Calculations on a neutral native Ag interstitial in Ag3 Cu1 F8 (space group R-3m) (calculated in a cell of 24 atoms) with MS-B86bl (remark: doubtful: the run may have ended in a false, metastable or unconverged electronic or spin state) yield a calculated max. energy gap near EF of 1.645 eV and a calculated highest occupied to lowest unoccupied eigenvalue gap of 0.000 eV.
With HSE06, we obtain for MoO3-II (space group P21/m) a calculated max. energy gap near EF of 3.284 eV and a calculated highest occupied to lowest unoccupied eigenvalue gap of 3.284 eV. When MoO3 (Pnma) is measured, the optical gap is 3.05 eV.
Calculations on a Pd substitutional on Rh in Mn1 Rh2 S4 (space group I41/amd) (1 out of 8) with r2SCAN yield a calculated max. energy gap near EF of 0.364 eV and a calculated highest occupied to lowest unoccupied eigenvalue gap of 0.000 eV.
Calculations on As substituting for N in Ba3ZnN2O (space group P4/mmm) (1 in 8) with evGW0@r2SCAN yield a calculated max. energy gap near EF of 1.154 eV and a calculated highest occupied to lowest unoccupied eigenvalue gap of 1.154 eV.
Calculations on Al1 I4 Na1 (space group I-4) with HSE06 yield a calculated max. energy gap near EF of 4.809 eV and a calculated highest occupied to lowest unoccupied eigenvalue gap of 4.809 eV.
With WC, we obtain for a neutral As vacancy defect (site 4 of 4) in a sheet of As2 Ge1 (calculated in a cell of 48 atoms) (remark: doubtful) a calculated max. energy gap near EF of 0.266 eV.
With r2SCAN+D3(BJ), we obtain for a Se substitutional on Br in Br2 Cl2 Cs2 Pt1 (space group Pmm2) (1 out of 8) (remark: doubtful) a calculated max. energy gap near EF of 1.035 eV.
With HSE06, we obtain for an Al substitutional on Ta in O5 Ta2 (space group Pmmn) (6.25% Al doping) (remark: doubtful: the moment doesn't fit the electron count, so bands are partly filled on this k-mesh) a calculated max. energy gap near EF of 2.065 eV, a calculated highest occupied to lowest unoccupied eigenvalue gap of 0.000 eV, a net spin magnetisation per cell of 1.5 Bohr magnetons and a largest atomic spin magnetic moment of 0.920 Bohr magnetons. In experiments on undoped O5 Ta2 (phase not stated), the band gap is 4.2 eV (300 K).
With CAM-B3LYP, we obtain for Cd1 O3 Zn2 (space group P21) a calculated max. energy gap near EF of 4.904 eV and a calculated highest occupied to lowest unoccupied eigenvalue gap of 4.904 eV.
With HISS, we obtain for a neutral Cl vacancy defect (site 2 of 3) in Ca1 Cl6 Mn1 (space group C2) (calculated in a cell of 32 atoms) a calculated max. energy gap near EF of 2.059 eV, a calculated highest occupied to lowest unoccupied eigenvalue gap of 2.059 eV, a net spin magnetisation per cell of 13 Bohr magnetons and a largest atomic spin magnetic moment of 3.825 Bohr magnetons.
Calculations on a Bi substitutional on Ni in B2 Ni1 O6 Si1 (space group R-3) (1 out of 7) with r2SCAN yield a calculated max. energy gap near EF of 2.903 eV and a calculated highest occupied to lowest unoccupied eigenvalue gap of 0.000 eV.
Calculations on Al2 Nb1 O8 Ta1 (space group Cm) with HSE06 yield a calculated max. energy gap near EF of 5.324 eV and a calculated highest occupied to lowest unoccupied eigenvalue gap of 5.324 eV.
With HSE06+D3(BJ), we obtain for Cl3 Mo1 S1 (space group P-1) a calculated max. energy gap near EF of 2.400 eV, a calculated highest occupied to lowest unoccupied eigenvalue gap of 2.400 eV and a largest atomic spin magnetic moment of 0.786 Bohr magnetons.
Calculations on Li substituting for Na (site 2 of 2) in Na2CdSnS4 (space group I-4) (1 in 8) with r2SCAN yield a calculated max. energy gap near EF of 2.466 eV and a calculated highest occupied to lowest unoccupied eigenvalue gap of 2.466 eV.
With LDA, we obtain for Al4 As4 Cd1 Se1 (space group R3m) a calculated max. energy gap near EF of 1.375 eV and a calculated highest occupied to lowest unoccupied eigenvalue gap of 1.375 eV.
Calculations on a neutral native Os interstitial in Nb1 Os1 Sb1 (space group F-43m) (calculated in a cell of 24 atoms) with PBE0-1/3 (remark: doubtful: the moment doesn't fit the electron count, so bands are partly filled on this k-mesh) yield a calculated max. energy gap near EF of 1.173 eV, a calculated highest occupied to lowest unoccupied eigenvalue gap of 0.000 eV, a net spin magnetisation per cell of 1.25 Bohr magnetons and a largest atomic spin magnetic moment of 0.161 Bohr magnetons.
With SOGGA11-X, we obtain for a Se substitutional on Te (site 1 of 2) in ordered Mg0.5Cd0.5Te (space group Pmc21) (3.12% Se doping) a calculated max. energy gap near EF of 3.943 eV and a calculated highest occupied to lowest unoccupied eigenvalue gap of 3.943 eV.
Calculations on Al1 Cl1 H4 Na2 O4 (space group P4/nmm) with HSEsol yield a calculated max. energy gap near EF of 6.288 eV and a calculated highest occupied to lowest unoccupied eigenvalue gap of 6.288 eV.
With PBEsol, we obtain for a Si substitutional on S in cooperite (PtS) (1 out of 16) (remark: doubtful: the moment doesn't fit the electron count, so bands are partly filled on this k-mesh) a calculated max. energy gap near EF of 0.317 eV and a calculated highest occupied to lowest unoccupied eigenvalue gap of 0.000 eV. Experiment gives PtS (tetragonal, B17, P42/mmc) a band gap of 0.64 eV (polycrystal, thermal gap, p-type).
With mBJ, we obtain for a Cd substitutional on Tl (4-fold site) in tetragonal TlS (space group I4/mcm) (1 out of 16) a calculated max. energy gap near EF of 0.949 eV and a calculated highest occupied to lowest unoccupied eigenvalue gap of 0.000 eV. Experiment gives undoped TlS (I4/mcm) a band gap of 0.94 eV (thermal gap from electrical transport).
Calculations on a neutral O vacancy defect (site 2 of 4) in As1 Nb1 O4 (space group P21) (calculated in a cell of 24 atoms) with PBEsol (remark: doubtful) yield a calculated max. energy gap near EF of 1.671 eV.
With RS-DDH, we obtain for Bi3TaO7 (space group C2221) a calculated max. energy gap near EF of 3.566 eV and a calculated highest occupied to lowest unoccupied eigenvalue gap of 3.566 eV.
With SOGGA, we obtain for Al1 As1 (space group P42/mnm) a calculated max. energy gap near EF of 1.258 eV and a calculated highest occupied to lowest unoccupied eigenvalue gap of 1.258 eV. In the lab, Al1 As1 (zinc blende, F-43m) shows a band gap of 2.2 eV (300 K).
With LDA, we obtain for an As substitutional on P in P4 Si1 Sn1 Zn2 (space group I-4) (1 out of 16) a calculated max. energy gap near EF of 1.144 eV and a calculated highest occupied to lowest unoccupied eigenvalue gap of 1.144 eV.